Simulation summary

DFT-PBE predicts that SnOS (No. 198) (+3% uniaxial strain along [110], other dimensions held) has a mean distance to the nearest neighbour of 2.309 Å, a shortest distance from S to its first shell of neighbours of 2.612 Å and a longest distance from S to its first shell of neighbours of 3.402 Å. DFT-PBEsol gives In4Sb3As (P-43m) a density of 5.657 g/cm³, a mean distance to the nearest neighbour of 2.731 Å, a lattice constant a of 6.415 Å and a mean distance from the In site to its 4 nearest neighbours of 2.779 Å. DFT (LDA) gives Au a density of states within about 0.2 eV of the Fermi level of 0.286 states/eV per atom and a mean Fermi velocity of 13.31 10⁵ m/s. DFT-PBE gives CuAu-ordered InGaSb2 (P-4m2) (-1% biaxial strain in the (001) plane) an energy relative to the unstrained cell of 1.424 meV/atom and a mean in-plane stress, positive in tension of -0.660 GPa. DFT-r2SCAN predicts that Ag2PdAl (No. 156) (at 2.5 GPa) has a density of states within about 0.2 eV of the Fermi level of 0.348 states/eV per atom. PET-MAD-S 1.6 (machine-learned potential) predicts that Ti2WMoSi4 (Pm) (remark: doubtful: it relaxed to a cell whose proportions differ from the given one's by over 8%) has a bulk modulus of 183 GPa. AM05 gives Hf2Zr2SnO10 (R-3m) (remark: doubtful: it includes the strain energy of another functional's geometry) a formation energy of -3.1 eV per atom. PBE0@PBE predicts that delta-GaSe (No. 186) (+1.5% biaxial strain in the (0001) plane) has a computed smallest direct gap of 1.748 eV. Measurements on GaSe (P63mc) find a band gap of 3.5 eV (film, 1 layer, 77 K, scanning tunnelling spectroscopy). SCAN predicts that Zr3GeO8 (No. 38) (remark: doubtful: it includes the strain energy of another functional's geometry) has a formation energy of -3.2 eV per atom. DFT-PBE predicts that Ta2SiGe (No. 47) has a lowest optical phonon at the zone centre (negative if imaginary) of -88.13 cm⁻¹. MACE-MPA-0 (machine-learned potential) predicts that Ta2NbPN2 (Pm) has a lowest optical phonon at the zone centre (negative if imaginary) of 72.04 cm⁻¹. DFT-PBEsol predicts that LuAl3O6 (R3) (+0.75% biaxial strain in the (11-20) plane) has a computed band gap of 4.6 eV. PBE+D3 gives In4Te2SeS (P3m1) (P3m1 order with 12% unlike pairs) (remark: doubtful: it includes the strain energy of another functional's geometry) a formation energy of -0.4 eV per atom. PET-MAD-S 1.6 (machine-learned potential) gives PdIn (No. 221) (-1.5% uniaxial strain along [001]) (remark: without LO-TO splitting) a highest zone-center phonon of 134 cm⁻¹. DFT-PBE gives CsH2PO4 (P21/m) (-1.5% biaxial strain in the (001) plane) an energy relative to the unstrained cell of 1.549 meV/atom and a mean in-plane stress, positive in tension of -0.901 GPa. DFT-PBEsol gives Ni4AlAs3 (P-3m1) (P-3m1 order with 12% unlike pairs) a density of 7.318 g/cm³, a mean distance to the nearest neighbour of 2.395 Å, a lattice constant a of 3.606 Å and a lattice constant c of 19.61 Å. DFT (LDA) predicts that a sheet of CrNbS4 has a density of states within about 0.4 eV of the Fermi level of 0.471 states/eV per atom and a largest spin moment on one atom of 2.187 μB. DFT-PBE gives Zn4SnGeSi2N8 (No. 1) (-1% uniaxial strain along [100]) a longest distance from Sn to its first shell of neighbours of 2.071 Å and a mean transverse strain of 0.218 %. DFT-PBE predicts that Sc2YN3 (No. 164) has a volume of 13 Å³ per atom. r2SCAN+D3(BJ) gives β-BiI (+1.5% uniaxial strain along [100]) a lattice constant a of 15.06 Å, a lattice constant b of 4.358 Å, a lattice constant c of 10.61 Å, a density of 6.780 g/cm³, a mean distance to the nearest neighbour of 3.082 Å and a shortest distance from I to its first shell of neighbours of 3.111 Å. In experiments on BiI (C2/m), a = 14.251, b = 4.43, c = 19.976 Å (single crystal, 300 K, single-crystal X-ray diffraction, on the paper's own axes). PBE+D3(BJ) gives InSbSTe2 (No. 160) (on the lattice of BiSbSTe2) a computed band gap of 0.2 eV. DFT-PBEsol gives SnSi4C2Ge3 (No. 8) (-1% uniaxial strain along [001]) a density of states within about 0.2 eV of the Fermi level of 0.067 states/eV per atom, an energy relative to the unstrained cell of 1.221 meV/atom and a uniaxial stress, positive in tension of -2.235 GPa. DFT-r2SCAN predicts that cubic Rb3Bi (Fm-3m) (+0.75% uniaxial strain along [111]) has an energy relative to the unstrained cell of 0.202 meV/atom and a uniaxial stress, positive in tension of 0.189 GPa. DFT-PBE predicts that a sheet of InBiPCl (remark: doubtful) has an ionization energy of 5.4 eV.